Simulation summary

Formula & Symmetry & System & Functional & Cell volume per atom [Å3/atom] & measured \\
\hline
SnCuAg$_2$ & Pmn2$_1$ & - & SevenNet-0 (machine-learned potential) & 18 & - \\
BaPbHf2O6 & P4/mmm & -1% biaxial strain in the (001) plane & DFT (LDA) & 13 & - \\
Cu$_3$AgPt & R3m & - & DFT-PBE & 14 & - \\
B2 InPd & - & ε$_{biax}$ = +3% in the (001) plane & PET-MAD-S 1.6 (machine-learned potential) & 18 & - \\
FeCo & Cmmm & ε_[001] = +2.25%, uniaxial & DFT (LDA) & 11 & unstrained FeCo (Pm-3m): volume = 11.66 Å³/atom (diffraction) \\
MnMgK$_2$F$_6$ & P4/mmm & - & PBE+U & 14 & - \\
Pb$_2$NaCsBr$_6$ & P4/mmm & 1 GPa & PET-MAD-S 1.6 (machine-learned potential) & 39 & - \\
NbMo$_3$N$_4$ & Pm$\bar{3}$m & - & SevenNet-l3i5 (machine-learned potential) & 10 & - \\
SnGeTe$_2$ & P4/mmm & - & DFT-r2SCAN & 30 & - \\
BN (boron nitride) & Fmm2 & - & optB88-vdW & 9 & BN (F-43m): volume = 5.91 Å³/atom (diffraction) \\
SiO$_2$ (silicon(IV) oxide) & P6$_2$22 & ε$_{biax}$ = +1% in the (11$\bar{2}$0) plane & non-SCC DFTB (tight binding) & 13 & unstrained SiO2 (P6222): volume = 13.23 Å³/atom (diffraction) \\
V$_3$Nb$_3$S$_8$ & Pm & ε$_{biax}$ = -1.2% in the (100) plane & DFT-PBEsol & 17 & - \\
Nb$_8$AsP$_7$ & C2 & ε$_{biax}$ = +0.75% in the (001) plane & PET-MAD-S 1.6 (machine-learned potential) & 16 & - \\
Mo$_2$WNbGe$_8$ & Pmmm & ε_[100] = +1%, uniaxial & DFT-PBE & 16 & - \\
NiPd$_2$PtSi$_4$ & P4mm & ε$_{biax}$ = -3.6% in the (001) plane & MACE-MPA-0 (machine-learned potential) & 13 & - \\
InSc$_4$N$_5$ & C2/m & - & DFT (LDA) & 11 & - \\